Zr$_3$Te$_4$ (R-3m, no. 166); vdW-DF3-opt1; cell volume per atom: 27.4 Å³/atom
ordered Si$_{0.5}$Sn$_{0.5}$ (R-3m, no. 166), -1% [0001] uniaxial strain; MACE-MPA-0 (machine-learned potential); strain-induced change in total energy: 0.716 meV/atom; uniaxial stress σ (positive in tension): -0.846 GPa
GaAl2P3 (P3m1), +2% uniaxial strain along [0001]; DFT (PBEsol) (remark: without LO-TO splitting); highest phonon wavenumber at q = 0 (without LO–TO splitting): 432 cm⁻¹
Pb2CdSnSe4 (R3m), +1.6% uniaxial strain along [0001], other dimensions held; DD-PBE0; calculated band gap: 0.64 eV
Mg3Zn3GeO8 (C2/m); r2SCAN+D3(BJ); ε$_s$: 11.7
MgScPtAu (F-43m, no. 216), fixed MgScPtCu cell; hybrid DFT (HSE06); electronic density of states near the Fermi level (within about 0.2 eV): 0.384 states/eV per atom; average electron speed at the Fermi level: 10.17 10⁵ m/s
PbBrI (P2$_1$/m, no. 11), (100) plane strained biaxially by +2%; rVV10; strain-induced change in total energy: 2.377 meV/atom; average in-plane stress (tensile positive): 0.472 GPa
lutetium sesquitelluride (P2$_1$/m, no. 11); DFT (r2SCAN); frequency of the lowest Γ-point optical mode (negative values denote imaginary frequencies): 38.54 cm⁻¹
Zr$_4$CuGa (I422, no. 97); WC; electronic density of states near the Fermi level (within about 0.4 eV): 1.092 states/eV per atom
In$_2$AlGaB$_2$As$_6$ (P1, no. 1); DFT (r2SCAN); frequency of the lowest Γ-point optical mode (negative values denote imaginary frequencies): 63.24 cm⁻¹
LaAlSb$_2$S$_6$ (R3m, no. 160); rVV10; formation enthalpy: -0.92 eV/atom
CuSnF6 (P-1), -3% uniaxial strain along [010]; hybrid DFT (HSE06); cell volume per atom: 14.0 Å³/atom; vs experiment: unstrained CuSnF6 (P-1): volume = 13.44 Å³/atom (diffraction)
Rb$_2$CaMgF$_6$ (Fm-3m, no. 225); hybrid DFT (HSE06) (remark: without LO-TO splitting); highest phonon wavenumber at q = 0 (without LO–TO splitting): 466 cm⁻¹
Cs$_4$CuAg$_3$Po$_4$ (I-42m, no. 121); PET-MAD-S 1.6 (machine-learned potential); cell volume per atom: 37.1 Å³/atom
FeIn (Pm-3m, no. 221); DFT (PBEsol); electronic density of states near the Fermi level (within about 0.2 eV): 1.263 states/eV per atom; average electron speed at the Fermi level: 3.037 10⁵ m/s; degree of spin polarisation around E$_F$: -68.47 %; highest spin moment of any atom: 2.101 μ_B
RbKS5 (Cm), at 3 GPa; hybrid DFT (HSE06); calculated band gap: 2.37 eV